First-principles data

Q: What does DFT-HSE06 give for trigonal BaZr(PO<sub>4</sub>)<sub>2</sub> (P-3m1)?
A: The calculated E<sub>g</sub>^dir is 5.75 eV and the calculated band gap in the presence of spin-orbit coupling is 5.66 eV.

Task: estimate the r2SCAN+rVV10 result for hexagonal Cs-K compound CsK<sub>2</sub>(11-20) surface (P6<sub>3</sub>/mmc).
Answer: surface energy σ 0.13 J m-2

Task: estimate the HSE06+D3 result for orthorhombic boron nitride (Fmm2).
Answer: atomic volume 8.9 Å³/atom
In experiments on BN (F-43m), the volume is 5.91 Å³/atom (diffraction).

Q: What does DFT-HSE06 give for trigonal magnesium zinc arsenide (MgZn<sub>2</sub>As<sub>2</sub>) (P-3m1)?
A: The calculated E<sub>g</sub> is 0.70 eV.

Task: estimate the DFT-PBEsol result for cubic calcium mercury nitride (Ca<sub>3</sub>HgN) (Pm-3m).
Answer: enthalpy of formation -0.74 eV per atom

Q: What does DFT-HSE06 give for Ba4ThO6 (R-3c)?
A: The calculated E<sub>g</sub>^dir is 4.68 eV.

Q: What does DFT-r2SCAN give for ThSc2Mg (Fm-3m)?
A: The weighted surface energy γ̄ (Wulff shape) is 1.10 J m-2, the ECS flatness is 1, the elongation of the crystal's equilibrium form is 1, the Wulff shape sphericity Ψ is 0.98 and the formation energy at a particle size of 5 nm is 0.376 eV per atom.

Q: What does DFT-r2SCAN give for the (021) surface of Zn16ZrTi7O32 (C2/m)?
A: The surface energy σ is 1.07 J m-2.

Q: What does r2SCAN+U give for monoclinic Li<sub>3</sub>W<sub>4</sub>O<sub>4</sub>(PO<sub>4</sub>)<sub>5</sub> (Cc)?
A: The elastic shear modulus is 39 GPa and the Young modulus is 98 GPa.

Q: What does DFT-r2SCAN give for the (100) surface of orthorhombic strontium zirconium oxide (Sr<sub>3</sub>Zr<sub>2</sub>O<sub>7</sub>) (Cmc2<sub>1</sub>)?
A: The valence band maximum below the vacuum level is 4.35 eV.

Q: What does r2SCAN+rVV10 give for cubic Sc-Hf-Ru compound ScHfRu<sub>2</sub> (Fm-3m)?
A: The atomic volume is 16.3 Å³/atom.

Task: estimate the DFT-r2SCAN result for orthorhombic Li<sub>2</sub>SnSeS<sub>2</sub>(100) surface (Cmc2<sub>1</sub>).
Answer: valence band maximum below the vacuum level 6.19 eV

Q: What does G0W0 from HSE06 give for tetragonal cesium tetrafluoromanganate(II) (I4/mmm) (start: HSE06)?
A: The bandgap from single-shot GW on top of HSE06 is 7.37 eV, the spin-conserving E<sub>g</sub>^dir (G0W0/HSE06) is 7.45 eV, the CBM spin splitting ΔE<sub>CBM</sub> (G₀W₀/HSE06) is 0.00 eV and the VBM spin splitting (G0W0, HSE06 starting point) is 0.00 eV.

Task: estimate the r2SCAN+rVV10 result for RuGa15Ge4Sb8Te4 (Cm).
Answer: largest atom-resolved magnetic moment 0.31 μ_B, μ_0M_s 0.00 T and ferromagnetic stabilization energy relative to the lowest competing magnetic order -12 meV per magnetic atom

Q: What does r2SCAN+rVV10 give for monoclinic scandium tantalum nitride (Sc<sub>4</sub>TaN<sub>5</sub>) (C2/m)?
A: The elastic shear modulus is 187 GPa and the Young modulus is 447 GPa.

Task: estimate the r2SCAN+rVV10 result for the (010) surface of orthorhombic nickel palladium telluride (NiPd<sub>2</sub>Te<sub>2</sub>) (Ibam) (spin-paired calculation).
Answer: surface energy σ 0.42 J m-2

Task: estimate the DFT-r2SCAN result for tetragonal Zr<sub>3</sub>GeO<sub>8</sub>(112) surface (I-42m) (remark: from the mean of two faces 0.8 eV apart).
Answer: ionization potential (semilocal DFT) 7.87 eV and EA (semi-local DFT) 3.27 eV

Q: What does r2SCAN+rVV10 give for orthorhombic potassium zinc selenide (K<sub>2</sub>ZnSe<sub>2</sub>) (Ibam)?
A: The bulk modulus B<sub>0</sub> is 27 GPa.

Q: What does DFT-r2SCAN give for orthorhombic strontium gallium phosphide (SrGaP) (Pnma)?
A: The enthalpy of formation is -0.95 eV per atom.

Task: estimate the r2SCAN+rVV10 result for triclinic copper zinc germanide (Cu<sub>7</sub>Zn<sub>4</sub>Ge) (P-1).
Answer: elongation of the crystal's equilibrium form 1.04, ECS flatness 1.04, weighted surface energy γ̄ (Wulff shape) 1.448 J m-2, formation energy at a particle size of 5 nm 0.094 eV per atom and Wulff shape sphericity Ψ 0.92

Task: estimate the DFT-r2SCAN result for rhombohedral Ca-Zn compound Ca<sub>2</sub>Zn<sub>17</sub> (R-3m).
Answer: enthalpy of formation -0.20 eV per atom

Task: estimate the DFT-r2SCAN result for monoclinic barium chromium nitride (Ba<sub>5</sub>CrN<sub>5</sub>) (C2/m).
Answer: atomic volume 24.9 Å³/atom

Task: estimate the DFT-HSE06 result for orthorhombic titanium niobium nitride (TiNbN<sub>2</sub>) (Pmmn).
Answer: calculated E<sub>g</sub> 0.00 eV

Task: estimate the the study of a defect in DD-RSH-CAM (with r2SCAN's lattice and size correction) result for Pt<sub>Ga</sub> in cubic lanthanum gallium garnet (Ia-3d).
Answer: donor ionisation energy E<sub>C</sub> − E<sub>D</sub> calculated with DD-RSH-CAM 2.12 eV, acceptor charge transition level (CTL) of the defect above E<sub>V</sub> in DD-RSH-CAM 4.47 eV and deepest defect level from the nearest band edge (DD-RSH-CAM) 2.12 eV

Task: estimate the DFT-HSE06 result for K2P2S6 (Immm).
Answer: calculated E<sub>g</sub>^dir 2.74 eV

Task: estimate the DFT-r2SCAN result for the (11-1) surface of Y3GeN2 (C2/m).
Answer: surface energy σ 1.20 J m-2

Task: estimate the r2SCAN+DMFT at 600 K with a fixed double counting result for trigonal hafnium manganese antimonide (HfMnSb<sub>2</sub>) (P-3m1) (double counting: fixed, kelvin: 600).
Answer: proportion of states on the magnetic ions at the poorer edge of the DMFT band gap, defined as 0 if the gap is absent or set by a broad band 0.00 %

Task: estimate the DFT-r2SCAN result for orthorhombic cerium iridium silicide (CeIr<sub>3</sub>Si<sub>2</sub>) (Imma) (remark: the magnetic order is undecided).
Answer: largest atom-resolved magnetic moment 0.85 μ_B, μ_0M_s 0.10 T, abs(P(E<sub>F</sub>)) 66 % and ferromagnetic stabilization energy relative to the lowest competing magnetic order 1 meV per magnetic atom

Task: estimate the r2SCANh result for triclinic lithium silver niobium oxide (Li<sub>3</sub>AgNb<sub>8</sub>O<sub>22</sub>) (P1).
Answer: calculated E<sub>g</sub>^dir 3.74 eV, calculated band gap in the presence of spin-orbit coupling 3.62 eV, crystallographic density D<sub>x</sub> 4.95 g cm⁻³ and decomposition energy ΔE<sub>d</sub> (compound minus competing phases) 36 meV atom⁻¹

Q: What does r2SCAN, against HSE06's band edges give for Mn<sub>Si</sub> in wurtzite silicon carbide?
A: The donor transition level below the conduction band minimum is 1.77 eV, the defect acceptor level above the valence band edge is 1.92 eV and the deepest defect transition level, from the nearer of the VBM and CBM is 1.40 eV.

Q: What does r2SCAN+rVV10 give for the (001) surface of orthorhombic strontium tin oxide (SrSnO<sub>2</sub>) (Pmmn)?
A: The surface energy σ is 0.22 J m-2.

Q: What does DD-RSH-CAM, as a correction to r2SCAN+rVV10 give for monoclinic Cu<sub>2</sub>CdSnSeS<sub>3</sub>(010) surface (Cm) (remark: a learned potential puts a cut that couldn't be used 0.26 J/m² lower)?
A: The DD-RSH-CAM ionization potential is 6.53 eV and the DD-RSH-CAM electron affinity is 4.93 eV.